Simulation summary

PBE+D3(BJ) gives CuSbF2Br2 in P4mm a formation energy per atom of -1.21 eV/atom. LDA gives ordered PbS0.25Se0.75 in Pmm2 (remark: doubtful) an average volume per atom of 27.0 Å3/atom. PBE predicts that a 2D sheet of RuFeBr6 (+0.8% in-plane biaxial strain) (remark: doubtful) has a work function φ of 5.70 eV. PBEsol gives ordered MgS0.75Te0.25 in Pm (uniaxial strain ε = +2.25% along [010]) an average volume per atom of 24.9 Å3/atom. RPBE gives LaSbO3 in P21/m a conduction-band effective mass of 2.12 m₀. PET-OMat-S (machine-learned potential) predicts that manganese arsenide (MnAs) in Pnma ((001) in-plane biaxial strain of -0.5%) has an average volume per atom of 14.1 Å3/atom. PBEsol gives copper cobalt tin selenide (Cu2CoSnSe4) in C2 a maximum local spin moment of 1.946 μB. PBEsol+D3(BJ) gives ordered Al0.75In0.25N in Pm-3m (at a pressure of 6 GPa) a theoretical band gap E_g of 2.05 eV. MACE-MPA-0 (machine-learned potential) predicts that ScInO3 in R3c ((10-10) in-plane biaxial strain of -0.5%) has a lowest zone-center optical phonon frequency (negative if imaginary) of 136.8 1/cm. PET-OMat-S (machine-learned potential) predicts that Pt2Ni2GeSi3 in Pm (uniaxial strain ε = +1.5% along [100]) has an average volume per atom of 14.2 Å3/atom. r2SCAN gives Nb2CrSe4 in C2/m (remark: doubtful) a near-Fermi-level density of states (DOS, window half-width ≈ 0.2 eV) of 0.782 states/eV per atom. MS2 gives a 2D sheet of InSbTe3 (+1.6% in-plane biaxial strain) a strain energy of 3.175 meV/atom and a mean in-plane 2D stress (positive = tensile) of 1.173 N/m. SevenNet-l3i5 (machine-learned potential) predicts that gamma-TiCu has an average volume per atom of 14.4 Å3/atom. When it is measured, the volume is 14.22 Å³/atom (diffraction). MACE-MPA-0 (machine-learned potential) gives BST50 (BaSrTi2O6) in Cm a formation energy per atom of -3.26 eV/atom. PBE+U gives EuCrC3 in Pmma an average volume per atom of 15.1 Å3/atom. HSEsol predicts that ordered Cd0.5Zn0.5O in P3m1 ((0001) in-plane biaxial strain of +2.4%) has a theoretical minimum direct band gap of 1.404 eV.